DFT results

At the r²SCAN level, layered hexagonal (held flat) GaN with Ca on 8.33% of the cation sites and Hf on 8.33% of the cation sites (clamped to the wurtzite phase's (0001) plane at 0% biaxial strain, one quasi-random Ga40Ca4Hf4N48 cell) (remark: not checked against measurements) shows a lattice constant a of 3.270 Å and a lattice constant c of 5.055 Å.

According to ωB97X-D3(BJ), the transition state for the protolysis reaction ZrCl4 + CH3CH(CH3)OH → Zr(CH3CH(CH3)O)Cl3 + HCl in the gas phase (along the singlet reaction coordinate) has a Zr-Cl distance (breaking bond) of 2.78 Å, a Zr-Cl Mayer bond order (breaking bond) of 0.41, a H-O distance (breaking bond) of 1.41 Å, a H-O Mayer bond order (breaking bond) of 0.21, a Zr-O distance (forming bond) of 1.99 Å and a Zr-O Mayer bond order (forming bond) of 0.77.

Measurements on undoped Mo3Si (Pm-3n) find a band gap of 0 eV (a metal, no gap). According to PBEsol + non-self-consistent spin-orbit coupling on rescaled r2SCAN geometries, a free-standing 0.59 nm diameter [111] nanowire of trimolybdenum silicide (Mo3Si) (Pm-3n) (Mo12Si4 per period, 16 atoms in total) (remark: functionals differ widely on its moments) has a theoretical band gap of 0.12 eV.

According to GGA-PBEsol, the band of the bend of OH bonded to Hf (mixed with the torsion of OH bonded to Si; the higher in wavenumber of 2 such; one mode per cell) at the reacting site after the step O-Hf(C5H5)(OH)2* + H2O → O-Hf(OH)3* + CpH (earlier: HfCp(NMe2)3 binds at O-H and loses NMe2 as HNMe2, then H2O replaces the grafted group's NMe2 with OH, releasing HNMe2 (twice)) on hydroxylated (101) face of α-cristobalite SiO2 with 4.9 OH nm⁻² present as single silanols (in-plane cell area of 1.6 nm²) (remark: not checked against measurements; the product may have lower forms; less sure, as it couples to atoms that were held; rough, from few k-points) has an infrared intensity (per cell, summed over both in-plane directions) of 110 km/mol.

According to optB88-vdW//rev-vdW-DF2, the SiBrI3* → SiBrI2* + I* step on ZrSi2(021) with Si termination and axes c < a < b (remark: the same calculation in rev-vdW-DF2 missed its lab check; no saddle, as the path falls straight to the products; the top lies below the separated reactants or products) has an energy of the proposed path's top relative to the gas-phase reactant of -1.07 eV.

According to ωB97M-V//ωB97X-D3(BJ), gaseous W(CH3O)3Br2 has a ground-state spin multiplicity of 2.

At the rev-vdW-DF2 + harmonic transition-state theory level, inward hopping of F at the Rh (100) facet (10.4 F/nm² (6/cell), weakest-bound adatom, surface → subsurface (≤ 2.15 Å deep), most stable site of each, rest on the surface) (remark: not checked against measurements; rough, as the saddle is mainly a motion of other atoms; the saddle leads to a state with another adatom moved) shows a log10 of the rate constant in s⁻¹ (200 °C) of -16.6, a log10 of the rate constant in s⁻¹ (300 °C) of -11.5 and a log10 of the rate constant in s⁻¹ (400 °C) of -8.0.

According to LAK on r2SCAN geometries, an O atom (bonded to 1 In and 2 Ga; 2.55 Å from the defect) at an O vacancy with one H 2.3 Å away (charge -1; as H on metal; the missing O was bonded to 1 In and 3 Ga; the metals nearest to the vacant site are Ga at 1.6 Å, Ga at 1.7 Å, Ga at 2.3 Å, In at 2.7 Å and Ga at 3.3 Å) in amorphous In-Ga oxide (In:Ga = 1:2) (remark: such values missed their lab check; a learned potential made the glass; metals trap two of the electrons, and in HSE06 such forms are almost never as stable as charge +1) has a quadrupole coupling C_Q of ¹⁷O of 5.01 MHz.

At the r²SCAN level, AlSb (F-43m) with Zn on 3.12% of the Al sites (5.4×10²⁰ cm⁻³) (periodic array of neutral dopants, at the undoped r2SCAN+rVV10 lattice, no spin-orbit coupling) (remark: not checked against measurements) shows a shift of the valence band edge on doping (aligned at the host's cores) of 0.088 eV, a spectral weight kept by the valence band edge of 96 %, a share of the valence band edge on Zn of 1.6 %, a shift of the conduction band edge on doping (aligned at the host's cores) of 0.052 eV, a spectral weight kept by the conduction band edge of 99 % and a share of the conduction band edge on Zn of 0.8 %.

At the r2SCAN-D4/SMD//B3LYP-D4 level, the aqueous cleavage of the Si-O bond of Si(OH)-O at a bridgehead of the cage Si(OSiH2O)3SiH (a cluster model of SiO2) by water (helped by H3PO4) (extra explicit waters: 3, etchant: 1 M, mechanism: associative) (remark: this method missed its lab check) shows a Gibbs energy barrier at 25 °C (largest rise from the reactants or any minimum reached first) of 75.1 kJ/mol and a log10 of the Eyring rate per bond in s⁻¹ (25 °C, 1 mol/L of etchant) of -0.4.

According to r²SCAN, tungsten carbide (WC) (P-6m2) (WC structure, under uniaxial tensile stress along [0001]) (remark: past the first instability in r2SCAN) has a lowest phonon frequency (over a small supercell's wavevectors without the translations, negative if imaginary, at 15% tensile strain) of -8.39 THz and a lowest phonon frequency (over a small supercell's wavevectors without the translations, negative if imaginary, at 22.5% tensile strain) of -11.97 THz.

According to DD-PBE0 on HSE06 geometries, the W(Hf)-La(Zr) complex in HZO (HfZrO4) (Pc) (polar orthorhombic phase, Hf and Zr in alternate (001) planes, charge -1, spin 1, about C1 symmetry, nucleus: O with 1 W at 2.10 Å, 2 Zr at 2.15 to 2.32 Å and 1 Hf at 2.21 Å, 2.1 Å from the atom with the most spin) has an isotropic ¹⁷O hyperfine coupling a of 1.12 MHz, an axial ¹⁷O hyperfine coupling b (A∥ = a + 2b) of 1.83 MHz, a quadrupole coupling eQVzz/h of ¹⁷O of -1.62 MHz and a net spin on the atom (in its Voronoi cell) of 0.059 electrons.